Calculated properties

Within GGA-PBEsol, rhombohedral InAlBi2 (space group R-3m, No. 166) (same cell size and shape as InAlSb2) is found to have a DOS within ~0.2 eV of EF of 0.517 states/eV per atom and a mean magnitude of the group velocity on the Fermi surface of 9.302 10⁵ m/s.

trigonal HfZrTiN3 (space group P3m1, No. 156) ((0001) in-plane biaxial strain of +1.5%) was studied in PET-OMAD-S (machine-learned potential), where its average volume per atom equals 11.0 Å^3/atom.

CdSnO3 (space group R32) (+1% biaxial strain in the (11-20) plane) was studied in HSE06@PBE, where its computed minimum direct energy gap equals 1.849 eV. Measurements on unstrained CdSnO3 (Pnma) find a band gap of 3.0 eV (powder).

Within non-SCC DFTB (tight binding), β-Si3N4 is found to have an average volume per atom of 10.5 Å^3/atom. Experimentally, it has a volume of 10.42 Å³/atom (diffraction).

ilmenite-type MnSnO3 (space group R-3, No. 148) ((0001) in-plane biaxial strain of -1.5%) was studied in LDA+U, where its largest local magnetic moment (spin contribution) equals 4.605 Bohr magnetons.

Within GGA-PBE, GaTaO4 (space group Cmc21) (remark: doubtful) is found to have a hole eff. mass (directional harmonic avg.) of 1.451 mₑ.

Cu2VN2Br (space group P-6m2) was studied in GGA-PBEsol, where its magnetization M equals 0.10 μB/atom.

Within r2SCAN meta-GGA, Pt is found to have a compression modulus of 273 GPa. Experimentally, Pt (Fm-3m) has a bulk modulus of 288.4 GPa (extrapolated to 0 K).

tetragonal SrCaRuO4 (space group I4mm, No. 107) was studied in MACE-MPA-0 (machine-learned potential), where its average volume per atom equals 13.4 Å^3/atom.

rhombohedral Li2BiNbO6 (space group R3, No. 146) was studied in HSE06 hybrid DFT, where its computed electronic band gap equals 2.62 eV.

Within r2SCAN meta-GGA, Ti5RuAl10 (space group P4mm) is found to have a DOS within ~0.4 eV of EF of 0.487 states/eV per atom.

Within PBE+D3(BJ), orthorhombic Mo3ReS8 (space group Pmm2, No. 25) (-1.5% [100] uniaxial strain) is found to have a cell length a of 3.085 Å, a lattice parameter b of 12.08 Å, a c of 5.466 Å, a ρ of 5.955 g/cm^3, an average nearest-neighbour interatomic distance of 2.388 Å and a shortest Mo–neighbor distance in the first coordination shell of 2.390 Å.

trigonal Zn6S5Se (space group P3m1, No. 156) was studied in GGA-PBEsol (remark: without LO-TO splitting), where its highest Γ-point phonon frequency equals 338 cm-1.

tetragonal MnFe6Co (space group P4/mmm, No. 123) (100% unlike-species pairs, P4/mmm ordering) was studied in GGA-PBE, where its DOS within ~0.4 eV of EF equals 0.971 states/eV per atom, its spin polarization around the Fermi energy equals 26.96 %, its largest local magnetic moment (spin contribution) equals 2.373 Bohr magnetons and its energy measured from that of the P4/mmm ordering with an unlike-pair fraction of 0% equals 7.146 meV atom⁻¹.

Within PET-OMat-S (machine-learned potential), monoclinic FeCo2Te4 (space group C2/m, No. 12) is found to have an average volume per atom of 19.8 Å^3/atom.

tetragonal Pb2HfZrO6 (space group I4mm, No. 107) was studied in GGA-PBE (remark: doubtful: it includes the strain energy of another functional's geometry), where its heat of formation equals -2.55 eV atom⁻¹.

rhombohedral Sb2STe2 (space group R3m, No. 160) was studied in PBEsol+D3(BJ) (remark: doubtful), where its conduction-band effective mass equals 0.14 mₑ.

Within DFT-LDA, triclinic GeSiS2Se2 (space group P1, No. 1) (58% unlike-species pairs, P1 ordering) is found to have a computed electronic band gap of 1.33 eV.

Within r2SCAN meta-GGA, rhombohedral Na2AlBZrO6 (space group R3m, No. 160) (remark: doubtful: it includes the strain energy of another functional's geometry) is found to have a heat of formation of -2.75 eV atom⁻¹.

Within CHGNet 0.3.0+D3(BJ) (machine-learned potential), rock-salt SrSe (at p = 1 GPa) is found to have an average volume per atom of 29.4 Å^3/atom. In the lab, SrSe (Fm-3m) at ambient pressure shows a volume of 30.23 Å³/atom (diffraction).

Mn2AuZn (space group P4/mmm) was studied in GGA-PBEsol, where its ρ equals 10.71 g/cm^3, its average nearest-neighbour interatomic distance equals 2.653 Å, its cell length a equals 3.188 Å, its c equals 5.675 Å and its average of the 10 shortest interatomic distances from the Zn site equals 2.681 Å.

tetragonal NaBiHf2O6 (space group I-42m, No. 121) was studied in HSE06@PBE, where its computed minimum direct energy gap equals 3.673 eV.

An isolated sheet of GeSb2Te4 was studied in rev-vdW-DF2, where its computed electronic band gap equals 0.37 eV.

rhombohedral SbTe3 (space group R3m, No. 160) (same cell size and shape as BiTe3) was studied in GGA-PBEsol, where its DOS within ~0.2 eV of EF equals 0.677 states/eV per atom.

orthorhombic Rb2S3 (space group Cmc21, No. 36) ((100) in-plane biaxial strain of +1%) was studied in GGA-PBE, where its cell length a equals 7.514 Å, its lattice parameter b equals 10.80 Å, its c equals 8.019 Å, its ρ equals 2.726 g/cm^3, its average nearest-neighbour interatomic distance equals 2.595 Å and its shortest Rb–neighbor distance in the first coordination shell equals 3.286 Å. When Rb2S3 (Cmc21) is measured, a = 7.513, b = 10.375, c = 7.769 Å (diffraction, on the paper's own axes). When unstrained Rb2S3 (Cmc21) is measured, the density is 2.68 g/cm³.

orthorhombic Mg3CdCu4O8 (space group Amm2, No. 38) was studied in SevenNet-0 (machine-learned potential) (remark: without LO-TO splitting), where its highest Γ-point phonon frequency equals 557 cm-1.

Within MACE-MPA-0+D3(BJ) (machine-learned potential), Hf2SSe3 (space group P3m1) (-1% biaxial strain in the (0001) plane) is found to have an average volume per atom of 22.9 Å^3/atom.

Within GGA-PBE, CuSc2Al3O8 (space group P1) is found to have a computed electronic band gap of 1.89 eV.

hexagonal TiReS4 (space group P-6m2, No. 187) was studied in GGA-PBE, where its DOS within ~0.2 eV of EF equals 0.721 states/eV per atom.

Within GGA-PBE, TiSi (space group Cmmm) (+1.5% biaxial strain in the (001) plane) is found to have a cell length a of 3.698 Å, a lattice parameter b of 4.291 Å, a c of 3.756 Å, a ρ of 4.233 g/cm^3, an average nearest-neighbour interatomic distance of 2.635 Å and a shortest Ti–neighbor distance in the first coordination shell of 2.635 Å. Experimentally, unstrained TiSi (FeB type, Pnma) has a density of 4.34 g/cm³.

tetragonal LaPd2Ge2 (space group I4/mmm, No. 139) (-4.5% [001] uniaxial strain, lateral dimensions fixed) was studied in DFT-LDA, where its DOS within ~0.2 eV of EF equals 0.495 states/eV per atom.

Within PET-OMat-S (machine-learned potential), monoclinic CoPt4Pd3Si8 (space group Pm, No. 6) (remark: without LO-TO splitting) is found to have a highest Γ-point phonon frequency of 404 cm-1.